{"compound": "YB₁₂", "space_group": "Fm-3m, No. 225", "system": "(001) face, thickness t = 3.7 Å", "method": "PET-OMAD-S (machine-learned potential)", "specific surface energy [J/m²]": 3.4}
{"compound": "Cs2SiCl3F3", "space_group": "Fmm2", "method": "r²SCAN+rVV10", "remark": "doubtful: it includes the strain energy of another functional's geometry", "formation energy referenced to the Fm-3m phases of Cs₂SiF₆ and Cs₂SiCl₆ [meV/atom]": 24.52}
{"compound": "ordered Al₀.₂₅In₀.₇₅", "space_group": "I4/mmm, No. 139", "method": "r2SCAN", "volume per atom [Å³/atom]": 24}
{"compound": "γ-GaSe", "space_group": "R3m", "system": "sheet, 2 layers", "method": "PBE+D3(BJ)", "avg. NN distance rNN [Å]": 2.461, "thickness between the outermost atoms [Å]": 12.76, "average spacing between neighboring layers [Å]": 7.948}
{"compound": "SnSrP", "system": "(100) slab, ~9 Å thick, indexed on the ordered crystal's axes, outermost Sn replaced by Ga", "method": "PBEsol", "work function Φ [eV]": 3.2}
{"compound": "rock-salt PbSe", "space_group": "Fm-3m, No. 225", "system": "(110) face, thickness t = 4.4 Å", "method": "PBE", "avg. NN distance rNN [Å]": 2.851, "film thickness (nucleus to nucleus) [Å]": 1.951, "minimum distance between any two atoms [Å]": 2.851}
{"compound": "ZnGeN₂", "space_group": "P2₁/c, No. 14", "system": "(010) face, thickness t = 9.6 Å", "method": "r2SCAN", "electron affinity χ [eV]": 4.2}
{"compound": "wurtzite SiC", "system": "(10-10) face, 13.3 Å layer with hydrogen surface passivation", "method": "r2SCAN", "E_vac − E_VBM [eV]": 5.1}
{"compound": "ordered Si₀.₂₅Ge₀.₇₅", "space_group": "P-4m2, No. 115", "method": "PBEsol", "volume per atom [Å³/atom]": 22}
{"compound": "Al₆In₂As₅N₃", "space_group": "Pm, No. 6", "method": "r2SCAN", "average distance from Al to the nearest atom [Å]": 1.970}
{"compound": "ordered W₀.₆Mo₀.₄Si₂", "space_group": "Fmmm, No. 69", "method": "r²SCAN+rVV10", "remark": "doubtful: it includes the strain energy of another functional's geometry", "E_form [eV atom⁻¹]": -0.4}
{"compound": "ordered Sc₀.₅In₀.₂₅Ga₀.₂₅N", "space_group": "P2₁/m, No. 11", "system": "(010) face, thickness t = 6.3 Å", "method": "r2SCAN", "electron affinity χ [eV]": 3.2}
{"compound": "ordered Si₁.₅Ge₀.₅C", "space_group": "C2, No. 5", "system": "neutral vacancy on the C sublattice (site 2 of 3), 36-atom supercell, referenced to the pure elements", "method": "MACE-MPA-0 (machine-learned potential)", "ΔEf [eV]": -0.4}
{"compound": "ordered Ge₀.₅Si₀.₅O₂", "space_group": "P2₁, No. 4", "system": "(001) face, thickness t = 7.1 Å", "method": "PBEsol+D3(BJ)", "electron affinity χ [eV]": 5.2}
{"compound": "ordered Ba₀.₂₅Sr₀.₂₅Ca₀.₅TiO₃", "space_group": "I4/mmm, No. 139", "method": "PBE", "remark": "doubtful: the cell and its end members may not have kept one structure", "formation energy referenced to the P4/mmm phases of BaCaTi₂O₆ and SrCaTi₂O₆ [meV/atom]": 1.971}
{"compound": "Mo₂W", "space_group": "P-3m1, No. 164", "method": "MACE-MPA-0 (machine-learned potential)", "E_form [eV atom⁻¹]": 0.0}
{"compound": "bcc Fe", "space_group": "Im-3m, No. 229", "system": "neutral H in an interstitial position, 32-atom supercell, referenced to the pure elements", "method": "SevenNet-0 (machine-learned potential)", "ΔEf [eV]": 0.4}
{"compound": "MnBi2Te4", "space_group": "R-3m", "system": "neutral Te vacancy (3-fold site), under +3% of biaxial strain in the (0001) plane, 28-atom cell, from the pure elements", "method": "rev-vdW-DF2", "ΔEf [eV]": 1.6}
{"compound": "NiFeB₂", "space_group": "Amm2, No. 38", "system": "(010) face, thickness t = 8.4 Å", "method": "LDA", "magnetic moment [μB/atom]": 0.2}
{"compound": "ordered InP₀.₅As₀.₅", "space_group": "P1, No. 1", "system": "neutral antisite In on the As sublattice (site 3 of 3), 24-atom supercell, referenced to the pure elements", "method": "rev-vdW-DF2", "remark": "doubtful: it includes the strain energy of another functional's geometry", "ΔEf [eV]": 1.9}
{"compound": "InAl2AsSb2", "space_group": "Cm", "system": "(010) surface, 6.6 Å film", "method": "r2SCAN", "E_vac − E_VBM [eV]": 5.1}
{"compound": "In₂Zn₃S₆", "space_group": "P3m1, No. 156", "system": "neutral vacancy on the Zn sublattice (site 3 of 3), simulation box of 33 atoms", "method": "optB88-vdW", "remark": "doubtful: the moment doesn't fit the electron count, so bands are partly filled on this k-mesh", "net μ_spin per cell [Bohr magnetons]": 0.834, "maximum local spin moment [Bohr magnetons]": 0.057}
{"compound": "Fe₄MnB₂Si", "space_group": "I4/mcm, No. 140", "method": "PET-OMat-S (machine-learned potential)", "E_form [eV atom⁻¹]": -0.4}
{"compound": "Ge₅Si₂C₃", "space_group": "R3m, No. 160", "system": "(11-20) face, thickness t = 5.2 Å", "method": "r2SCAN", "work function Φ [eV]": 4.8}
{"compound": "ZrGeSi₄N₈", "space_group": "F-43m, No. 216", "method": "PET-OMAD-S (machine-learned potential)", "K0 [GPa]": 262}
{"compound": "β-MgCl2", "space_group": "P-3m1", "method": "PBE0@PBE", "calculated minimum direct energy gap [eV]": 7.684, "observed": "MgCl2 (R-3m): band gap 7.5 eV (estimated from Cl K X-ray emission and absorption spectra)"}
{"compound": "ScGaAlN3", "space_group": "I4mm", "system": "Hg substituting for Al, under -2% of biaxial strain in the (001) plane, 1 in 5", "method": "HSE06", "remark": "doubtful", "net μ_spin per cell [Bohr magnetons]": 1}
{"compound": "TiMo3CN", "space_group": "Imm2", "system": "(010) surface, 4.2 Å film", "method": "PBEsol", "specific surface energy [J/m²]": 2.2}
{"compound": "SnHfO₄", "space_group": "C2/m, No. 12", "method": "PBE", "G_VRH [GPa]": 46.22, "polycrystalline Young's modulus (Hill) [GPa]": 126.5, "isotropic Poisson ratio (VRH)": 0.368, "aggregate compressional wave velocity VP [km s⁻¹]": 5.632, "transverse acoustic velocity vT in polycrystalline form [km s⁻¹]": 2.572, "Debye temperature (elastic) [K]": 355.5}
{"compound": "ZnSnSe₂", "space_group": "R3m, No. 160", "system": "ultrathin sheet, 2L", "method": "PBE+D3(BJ)", "cleavage energy [J/m²]": 0.4}
{"compound": "zircon-type VLuO₄", "space_group": "I4₁/amd, No. 141", "system": "(110) face, thickness t = 10.0 Å", "method": "SevenNet-0 (machine-learned potential)", "specific surface energy [J/m²]": 0.8}
{"compound": "ordered Ba₀.₅Sr₀.₅ZrO₃", "space_group": "Pmn2₁, No. 31", "method": "PBE", "E_form [eV atom⁻¹]": -3.3}